Calculated properties

With GW (G₀W₀@PBE), we obtain for tetragonal ZrO2 in P42/nmc (pressure: 7.5 GPa) a calculated smallest direct gap of 5.719 eV. Experiment gives ZrO2 (tetragonal, P42/nmc) a smallest direct gap of 5.87 eV (film, nanostructure, 5 nm layers in Al2O3 nanolaminate, Al2O3 absorption subtracted, optical transmission and reflection).
Calculations on Sr2HfZrO6 in P4/mcc (+1.5% biaxial strain in the (001) plane) with HSE06@PBE yield a calculated smallest direct gap of 5.620 eV.
Calculations on Ta2WMoS8 in Cm (+1.5% shear strain between [010] and [100]) with PBE+D3(BJ) yield a calculated band gap of 0.0 eV.
With PBEsol, we obtain for KNa3In2Al2 in P-4m2 (-0.5% uniaxial strain along [110]) a volume of 24 Å³/atom.
With HSEsol, we obtain for orthorhombic ZrTi3O8 in C222 a calculated band gap of 3.6 eV.
Calculations on tetragonal La2CuVO6 in P4/mmm with WC yield a calculated band gap of 0.0 eV.
Calculations on monoclinic MnBr2 in C2/m (pressure: 1.5 GPa) with rev-vdW-DF2 yield a calculated band gap of 1.4 eV. As measured, MnBr2 (P-3m1) has a band gap of 4.4 eV (film, 1 layer, 1.7 K, scanning tunnelling spectroscopy).
Calculations on a two-dimensional structure of C (uniaxially strained by -3% along a shortest lattice vector) with GFN1-xTB (tight binding) yield an energy relative to the unstrained cell of 26.78 meV/atom and a uniaxial stress, positive in tension of -11.13 N/m.
Calculations on MoSeTe in P-6m2 with rev-vdW-DF2 yield an elastic constant C33 of 49.46 GPa and an elastic constant C44 of 18.78 GPa.
Calculations on trigonal BAl2As2Sb in P3m1 with PBEsol yield a density of 4.280 g/cm³, a mean distance to the nearest neighbour of 2.361 Å, a lattice constant a of 3.915 Å, a lattice constant c of 9.831 Å and a mean distance from the B site to its 4 nearest neighbours of 2.320 Å.
With PET-OMat-S (machine-learned potential), we obtain for trigonal InAl3N4 in P3m1 a volume of 12 Å³/atom.
With PET-OMat-S (machine-learned potential), we obtain for rhombohedral TiCoAl2 in R3m a volume of 15 Å³/atom.
With r2SCAN, we obtain for tetragonal CoNiAl2 in P4/mmm (keeping the CoPtAl2 lattice) a density of states within about 0.2 eV of the Fermi level of 0.386 states/eV per atom, a mean Fermi velocity of 5.893 10⁵ m/s, a spin polarisation near the Fermi level of -1.82 % and a largest spin moment on one atom of 1.006 μB.
Calculations on rhombohedral Sr2Au3Sb3O8 in R32 with r2SCAN yield a density of states within about 0.4 eV of the Fermi level of 0.343 states/eV per atom.
With r2SCAN+rVV10, we obtain for rhombohedral In2GaAl2Sb5 in R3m (remark: doubtful: it includes the strain energy of another functional's geometry) an energy of formation of -0.2 eV/atom.
With AM05, we obtain for HfZr3O8 in P-4m2 (-4.5% biaxial strain in the (001) plane) (remark: doubtful) a hole mass (harmonic mean over directions) of 1.157 m_e.